Task: estimate the r2SCAN result for Al4 O8 Si1(20-1) (C2/m).
Answer: γ_surf 1.19 J/m²

Task: estimate the r2SCAN result for Gd1 H1 O1 (Pnma).
Answer: E_form -2.40 eV/atom

Q: What does r2SCAN+U give for K2 O8 V3 (P-1) (remark: the magnetic order is undecided)?
A: The largest local moment is 0.78 μB and the μ0M is 0.06 T.
In experiments on K2 O8 V3 (P4bm), the ordered moment is 0.72 μB (single crystal, for V, 1.6 K, single-crystal neutron diffraction).

Q: What does r2SCAN give for Al2 C1 Ti6 (P-3m1)?
A: The shear modulus is 76 GPa and the tensile modulus is 191 GPa.

Task: estimate the r2SCAN result for Ce1 Sc1 Si1 (I4/mmm).
Answer: V/N 24.7 Å3/atom
Measurements on Ce1 Sc1 Si1 (I4/mmm) find a volume of 24.26 Å³/atom (diffraction).

Task: estimate the a hydrogen-like model (on r2SCAN+rVV10's band mass) result for the H_i defect in As1 In2 Sb1 (P-4m2) (remark: a hydrogen-like estimate).
Answer: deepest defect level measured from the nearest band edge 0.00 eV and donor energy level below the bottom of the conduction band 0.00 eV

Q: What does r2SCAN give for Ba6 Ge1 O8 (Fm-3m)?
A: The ρ is 5.62 g/cm³, the energy relative to the most stable decomposition products is 239 meV atom⁻¹ and the E_coh per atom is 5.10 eV/atom.

Q: What does r2SCAN+rVV10 give for Cu2 Pd3 Sr1(20-21) (P6/mmm)?
A: The γ_surf is 1.56 J/m².

Q: What does HSE06 give for Ba3 Mn2 O9 Ru1 (R-3m)?
A: The computed band gap Eg is 1.35 eV.

Task: estimate the r2SCAN+rVV10 result for Al5 As3 S3 (Pmm2).
Answer: ρ 3.05 g/cm³, energy relative to the most stable decomposition products 35 meV atom⁻¹ and E_coh per atom 4.24 eV/atom

Task: estimate the r2SCAN+rVV10 result for Bi1 Mg2 O6 P1 (Cmcm).
Answer: V/N 12.2 Å3/atom
In the lab, Bi1 Mg2 O6 P1 (Pnma) shows a volume of 12.25 Å³/atom (diffraction).

Q: What does r2SCAN give for the (10-11) surface of Sc2Cu17 (R-3m)?
A: The γ_surf is 1.56 J/m².